Simulation summary

HSE06 hybrid DFT predicts that Ir₂CoNi (space group C2/m) has a net magnetic moment μ of 1.08 μB/atom.

DFT-LDA predicts that Y₂ZnIn (space group Fm3̄m) ((110) biaxial strain, ε = +1.5%) has a volume per atom of 23.5 A^3/atom.

PBEsol+DMFT predicts that Ta₈CoSi₃ (space group P422) has a maximum long-time d-shell magnetic moment in the paramagnetic phase of 0.177 μB, a max. instantaneous d moment of 1.471 μB and a quasiparticle mass enhancement of 1.049.

HSE06+BSE gives Si2CN4 (space group Aea2) (+2.4% uniaxial strain along [100]) an E_b (lowest direct exciton) of 1.607 eV and a refractive index at λ = 589 nm from the Bethe–Salpeter equation of 1.899.

SCAN gives Ru₃Mo₃Al₂ (space group R32) a ΔH_f of -0.25 eV/atom.

r2SCAN meta-GGA gives CsCdP (space group P4/nmm) a lowest zone-center optical phonon frequency (negative if imaginary) of 57.86 cm-1, a directionally averaged lattice thermal conductivity κ_L at 300 K of 2.139 W/m-K, a lattice thermal conductivity perpendicular to the c axis at 300 K of 2.752 W/m-K, a c-axis phonon thermal conductivity κ_ph at T = 300 K of 0.915 W/m-K and an average lattice thermal conductivity of the isotopically pure crystal at 300 K of 2.160 W/m-K.

r2SCAN+D3(BJ)-ATM gives NaAlPo₂ (space group I4/mcm) a ΔH_f of -0.59 eV/atom.

HSE06 hybrid DFT predicts that WMoRuNi (space group Pmmm) (remark: without LO-TO splitting) has a highest Γ-point phonon frequency of 248 cm-1.

r2SCAN+D4 gives CdMg₄S₄Se (space group I4̄m2) ((110) biaxial strain, ε = -4.5%) (remark: without LO-TO splitting) a highest Γ-point phonon frequency of 404 cm-1.

DFT (PBEsol) predicts that La₂PdAl₆ (space group P3̄m1) (remark: without LO-TO splitting) has a highest Γ-point phonon frequency of 292 cm-1.

r2SCAN meta-GGA predicts that AlB₂N₃ (space group I4̄m2) ((110) biaxial strain, ε = +2.25%) has a volume per atom of 7.5 A^3/atom.

r2SCAN meta-GGA gives V₂Ir₃In (space group P4/mmm) a volume per atom of 14.7 A^3/atom.

r2SCAN meta-GGA gives HfRu₂B₂ (space group I4/mmm) a volume per atom of 12.0 A^3/atom.

HSE06 hybrid DFT gives Hf₃TiSe₅Te₃ (space group P3m1) (at 2 GPa) a theoretical electronic band gap of 0.00 eV.

r2SCAN+SOC gives ScPt₈ (space group I4/mmm) a density of states N(E) averaged over approximately E_F ± 0.2 eV of 0.932 states/eV per atom.

r2SCAN+SOC gives AuCu (space group P2₁3) a volume per atom of 14.8 A^3/atom. As measured, AuCu (P4/mmm) has a volume of 14.39 Å³/atom (diffraction).